{"compound": "potassium niobate", "space_group": "P4mm", "observed": "a = 3.997 Å (tetragonal perovskite); KNbO3 (Amm2): density = 4.64 g/cm³ (298 K)", "method": "GGA-PBEsol", "density [g cm⁻³]": 4.670, "⟨d_NN⟩ [Å]": 2.097, "lattice parameter along the a axis [Å]": 3.970, "unit-cell edge length c [Å]": 4.061, "shortest Nb–X distance (X any atom) [Å]": 1.864}
{"compound": "YNi2P2", "space_group": "I4/mmm", "method": "r²SCAN", "electronic DOS in a window of about ±0.2 eV centered on the Fermi energy [states/eV per atom]": 0.292}
{"compound": "La2Ti2O5S", "space_group": "P4/mmm", "method": "GGA-PBE", "electronic DOS in a window of about ±0.2 eV centered on the Fermi energy [states/eV per atom]": 0.376}
{"compound": "W3ZrS4Se4", "space_group": "P-6m2", "system": "-2.4% biaxial strain in the (0001) plane", "method": "PBE+D3(BJ)", "volume per atom [Å3/atom]": 19}
{"compound": "In4Al2N3P3", "space_group": "Cm", "method": "PET-OMat-S (machine-learned potential)", "volume per atom [Å3/atom]": 19}
{"compound": "molybdenum ditelluride", "system": "two-dimensional (2D) nanosheet", "method": "GGA-PBE", "ionisation energy [eV]": 4.9}
{"compound": "WVO4", "space_group": "Cmmm", "system": "+1% biaxial strain in the (001) plane", "method": "GGA-PBEsol", "electronic DOS in a window of about ±0.2 eV centered on the Fermi energy [states/eV per atom]": 0.540}
{"compound": "germanium difluoride", "space_group": "Pnma", "method": "PBE+D3(BJ)", "first-shell Ge bond distance (max.) [Å]": 1.999}
{"compound": "HfZrN2", "space_group": "P4/mmm", "system": "-1% biaxial strain in the (001) plane", "method": "GGA-PBEsol", "volume per atom [Å3/atom]": 11}
{"compound": "ordered Mg0.5Zn0.5O", "space_group": "P-4m2", "system": "under biaxial strain of +1% in the (001) plane", "observed": "Mg0.5Zn0.5O (alloy): band gap = 4.5 eV (film, metastable solid solution)", "method": "SCAN", "calculated E_g [eV]": 2.5}
{"compound": "zirconium silicate", "space_group": "F-43m", "method": "GGA-PBEsol", "remark": "doubtful", "wavenumber of the lowest-lying optical phonon at the Brillouin zone centre (negative if imaginary) [cm-1]": 49.22}
{"compound": "Sn2Mo2N5F5", "space_group": "Pm", "system": "sheared by +2.25% between the [001] and [010] axes", "method": "GGA-PBEsol", "remark": "doubtful: the cells may differ in a second way, such as a distortion that only some of them made, so their differences needn't come from the stated change", "⟨d_NN⟩ [Å]": 1.917, "minimum distance from Sn to its nearest neighbors [Å]": 1.946, "first-shell Sn bond distance (max.) [Å]": 2.395}
{"compound": "MgZnHf2O6", "space_group": "R3", "method": "LDA", "remark": "doubtful", "m_h* (harmonic average over directions) [m₀]": 2.255}
{"compound": "Cr3GaO", "space_group": "Pm-3m", "system": "cell parameters taken from Cr3GaN", "method": "GGA-PBEsol", "⟨d_NN⟩ [Å]": 2.045, "mean bond length between the O site and its 6 nearest neighbours [Å]": 1.889}
{"compound": "delafossite AgTaN2", "space_group": "R-3m", "observed": "a = 3.141, c = 18.81 Å (powder)", "method": "r²SCAN", "density [g cm⁻³]": 9.764, "⟨d_NN⟩ [Å]": 2.098, "lattice parameter along the a axis [Å]": 3.142, "unit-cell edge length c [Å]": 18.90, "mean bond length between the Ag site and its 2 nearest neighbours [Å]": 2.098}
{"compound": "B2 AuZn", "space_group": "Pm-3m", "observed": "C44 = 66.6 GPa (single crystal, 0 K, resonant ultrasound spectroscopy)", "method": "PBE+D3(BJ)", "C44 [GPa]": 59.67, "isotropic Poisson ratio (VRH)": 0.419}